{"formula": "monoclinic Cu2 O4 Pd1 Pt1", "sg": "P2/m, No. 10", "xc": "DFT (PBEsol)", "V/N [Å³ per atom]": 10.9}
{"formula": "Cu2Ge", "sg": "Fm-3m", "xc": "DFT (LDA)", "V/N [Å³ per atom]": 14.2}
{"formula": "FeMnO3", "sg": "P21/m", "xc": "DFT (r2SCAN)", "V/N [Å³ per atom]": 10.3}
{"formula": "triclinic Br1 Cl1 Fr5 I3", "sg": "P1, No. 1", "case": "Cm ordering, 37% unlike pairs", "xc": "PET-MAD-S 1.6 (machine-learned potential)", "V/N [Å³ per atom]": 55.2}
{"formula": "Pb4SSe2Te", "sg": "R3m", "case": "R3m order with 10% unlike pairs", "xc": "DFT (r2SCAN)", "V/N [Å³ per atom]": 30.0}
{"formula": "triclinic Hg2 S6 Sn1 Zn3", "sg": "P1, No. 1", "case": "uniaxially strained by -2.4% along [100]", "xc": "DFT (PBEsol)", "V/N [Å³ per atom]": 22.8}
{"formula": "hexagonal Au1 O2 Y1", "sg": "P63/mmc, No. 194", "case": "uniaxially strained by -3% along [11-20]", "xc": "DFT (PBEsol)", "V/N [Å³ per atom]": 15.9}
{"formula": "tetragonal Cl4 H1 Li5", "sg": "I4/mmm, No. 139", "xc": "PET-MAD-S 1.6 (machine-learned potential)", "V/N [Å³ per atom]": 15.7}
{"formula": "tetragonal Ba1 Mo1 S4", "sg": "I41/a, No. 88", "case": "+1.6% equibiaxial strain in (001)", "xc": "PET-OMat-S (machine-learned potential)", "V/N [Å³ per atom]": 29.5}
{"formula": "hexagonal Mg3 N3 P1", "sg": "P63/mmc, No. 194", "case": "4.5 GPa", "xc": "r²SCAN-L", "V/N [Å³ per atom]": 12.4}
{"formula": "tetragonal Cr1 Ti2", "sg": "I4/mmm, No. 139", "xc": "DFT (r2SCAN)", "V/N [Å³ per atom]": 15.1}
{"formula": "LiSmS2", "sg": "R-3m", "xc": "DFT (r2SCAN)", "V/N [Å³ per atom]": 21.4}
{"formula": "trigonal O6 Sr1 Ta2", "sg": "P-31m, No. 162", "case": "-1.2% equibiaxial strain in (10-10)", "xc": "DFT (r2SCAN)", "V/N [Å³ per atom]": 14.3, "lab value": "unstrained O6 Sr1 Ta2 (Pnma): volume 13.12 Å³/atom (diffraction)"}
{"formula": "cubic Br6 Cs2 Th1", "sg": "Fm-3m, No. 225", "xc": "MACE-MPA-0 (machine-learned potential)", "V/N [Å³ per atom]": 43.4}
{"formula": "orthorhombic Nb1 Pd1 Si1", "sg": "Pnma, No. 62", "case": "uniaxially strained by +2% along [100]", "xc": "PET-MAD-S 1.6 (machine-learned potential)", "V/N [Å³ per atom]": 15.2}
{"formula": "tetragonal ordered In0.2Sc0.8N", "sg": "I4/m, No. 87", "xc": "DFT (PBEsol)", "V/N [Å³ per atom]": 11.5}
{"formula": "YCo2Si2", "sg": "I4/mmm", "case": "at 10 GPa", "xc": "AM05", "V/N [Å³ per atom]": 13.4}
{"formula": "monoclinic Br3 Zn1", "sg": "C2, No. 5", "xc": "vdW-DF2", "remark": "doubtful: it relaxed to a cell whose proportions differ from the given one's by over 8%", "V/N [Å³ per atom]": 34.2}
{"formula": "WC-type WN", "case": "uniaxially strained by +4.5% along [0001]", "xc": "hybrid DFT (HSE06)", "V/N [Å³ per atom]": 10.2, "lab value": "unstrained WN (P-6m2): volume 10.23 Å³/atom (diffraction)"}
{"formula": "monoclinic Co5 Nb4 Ni3", "sg": "Pm, No. 6", "xc": "SevenNet-0 (machine-learned potential)", "V/N [Å³ per atom]": 12.9}
{"formula": "rhombohedral Ge1 Sb2 Te4", "sg": "R3m, No. 160", "xc": "r²SCAN+rVV10", "V/N [Å³ per atom]": 31.6}
{"formula": "trigonal Ge6 S1 Se1 Te4", "sg": "P-3m1, No. 164", "xc": "DFT (PBEsol)", "V/N [Å³ per atom]": 23.9}
{"formula": "tetragonal Be1 Cd1 Ge1 O4", "sg": "I-4, No. 82", "xc": "DFT (r2SCAN)", "V/N [Å³ per atom]": 12.1}
{"formula": "orthorhombic Ba1 F4 Mg1", "sg": "Cmcm, No. 63", "xc": "DFT (PBEsol)", "V/N [Å³ per atom]": 14.2, "lab value": "Ba1 F4 Mg1 (Cmc21): volume 14.50 Å³/atom (200 K, diffraction)"}